Calculated properties

PBEsol predicts that ZrRuSb (space group F-43m) has a calculated energy band gap of 0.00 eV.

When BeS (F-43m) is measured, the band gap is 5.5 eV. SCAN gives zinc-blende BeS (space group F-43m) a calculated energy band gap of 3.57 eV.

Measurements on unstrained Si (4-layer polytype, P63/mmc) find a band gap of 1.2 eV (optical transmission). GW (G0W0 from PBE) predicts that hexagonal diamond elemental silicon (under biaxial strain of +1% in the (0001) plane) has a calculated energy band gap of 0.94 eV.

PBEsol predicts that KSnP (space group P6₃mc, no. 186) has a calculated energy band gap of 0.89 eV.

HSE06 gives KMgAs (space group P4/nmm, no. 129) a calculated energy band gap of 2.03 eV.

HSE06@PBE predicts that K2CdCl4 (space group I4/mmm) has a calculated energy band gap of 4.49 eV.

TPSS predicts that AlBAs₂ (space group P4̄m2, no. 115) has a calculated energy band gap of 0.71 eV.

As measured, Cu0.75Ni0.25 (alloy, Fm-3m) has a band gap of 0 eV (metallic, no gap). r2SCAN gives NiCu₃ (space group P6̄m2, no. 187) a calculated energy band gap of 0.00 eV.

mBJ gives Rb₂PtTe₂ (space group Immm, no. 71) a calculated energy band gap of 1.40 eV.

WC gives NbCo₂Al (space group P4/mmm, no. 123) (fixed NbRu₂Al cell) a calculated energy band gap of 0.00 eV.

In experiments on unstrained GeO2 (rutile, P42/mnm), the band gap is 4.68 eV (10 K, optical absorption). GW (G0W0 from PBE) gives rutile germanium(IV) oxide (under biaxial strain of -3.6% in the (001) plane) a calculated energy band gap of 4.17 eV.

In experiments on Rb2SnCl6 (Fm-3m), the optical gap is 4.42 eV (powder, diffuse reflectance). PBEsol predicts that vacancy-ordered double perovskite rubidium hexachlorostannate(IV) has a calculated energy band gap of 2.44 eV.